WV₂CrN₄ (Cmmm, orthorhombic) by MACE-MPA-0 (machine-learned potential) -> bulk modulus B 277 GPa
MnFePt₃Ni₃ (C2/m, monoclinic) by SevenNet-0 (machine-learned potential) -> bulk modulus B 161 GPa
Ca₂MgO₃ (P3̄m1, trigonal) by PBEsol -> bulk modulus B 126 GPa
CdV2O6 (Amm2) by PBEsol -> bulk modulus B 60 GPa
Cr3Fe2Co2 (Cm) by PET-OMat-S (machine-learned potential) -> bulk modulus B 170 GPa
CaHfO₃ (R3̄, rhombohedral) by MACE-MPA-0 (machine-learned potential) -> bulk modulus B 125 GPa
VW (Pm3̄m, cubic) by PBEsol -> bulk modulus B 266 GPa
CsGaCl3 (Fm-3m) by r²SCAN -> bulk modulus B 23 GPa
Y₂CoIn₈ (P4/mmm, tetragonal) by PET-OMat-S (machine-learned potential) -> bulk modulus B 58 GPa
HfTiAl (P6₃/mmc, hexagonal) by HSE06 -> bulk modulus B 120 GPa
C₅H₁₀N₁₀S₂ (P1̄, triclinic) by HSE06+D3(BJ) -> bulk modulus B 8 GPa
MnCoTiSi2 (I-4m2) by MACE-MPA-0 (machine-learned potential) -> bulk modulus B 168 GPa
Ag₂HgSnSe₃Te (Cm, monoclinic) by N12 -> bulk modulus B 44 GPa
β-Co by PET-OMat-S (machine-learned potential) -> bulk modulus B 169 GPa; vs experimental value: bulk modulus = 187 GPa (fcc)
VPd₃ (P6₃/mmc, hexagonal) by r²SCAN -> bulk modulus B 176 GPa; vs experimental value: VPd3 (I4/mmm): bulk modulus = 180.3 GPa (ultrasonic sound velocities at 10 MHz)
Sc₄AsTe₄ (I4/m, tetragonal) by MACE-MPA-0 (machine-learned potential) -> bulk modulus B 46 GPa
rock-salt HgS (Fm-3m) by vdW-DF3-opt1 -> bulk modulus B 79 GPa; vs experimental value: HgS (cinnabar, P3121): bulk modulus = 19.4 GPa (diamond-anvil powder XRD)
KPtH3 (P63/mmc), on the lattice of KPdH3 by PET-OMat-S (machine-learned potential) -> bulk modulus B 31 GPa
AlW7 (P4/mmm) by PET-OMat-S (machine-learned potential) -> bulk modulus B 262 GPa
Rh₂CoSi (I4/mmm, tetragonal) by PBEsol -> bulk modulus B 253 GPa
Sr₄Ca₂SnGeS₈ (C2/m, monoclinic) by PET-OMat-S (machine-learned potential) -> bulk modulus B 53 GPa
CoGe₄ (P3₁21, trigonal), on the lattice of RuGe4 by PBEsol -> bulk modulus B 72 GPa
Mg₃Zn₄Si₂ (P6̄2m, hexagonal) by HSE06 -> bulk modulus B 68 GPa
Ga₃Al₃As₂Sb₄ (P3m1, trigonal) by r²SCAN -> bulk modulus B 58 GPa
TiZrCoSi₂ (C2/m, monoclinic) by PET-OMat-S (machine-learned potential) -> bulk modulus B 157 GPa
Zr₄PtIn₂Ga (I4mm, tetragonal) by PBEsol -> bulk modulus B 117 GPa
TaFe₂B₄ (Immm, orthorhombic) by PET-OMat-S (machine-learned potential) -> bulk modulus B 262 GPa
Sc₂InAlN₄ (Cm, monoclinic) by PBEsol -> bulk modulus B 208 GPa
Mg2ZrNi4Ge (P4/mmm) by MACE-MPA-0 (machine-learned potential) -> bulk modulus B 109 GPa
Ir₅Au (P4/mmm, tetragonal) by r²SCAN -> bulk modulus B 312 GPa
Ru₃Ga (Fm3̄m, cubic) by PET-OMat-S (machine-learned potential) -> bulk modulus B 232 GPa
Sr₂SnP₂ (Immm, orthorhombic) by PET-OMAD-S (machine-learned potential) -> bulk modulus B 53 GPa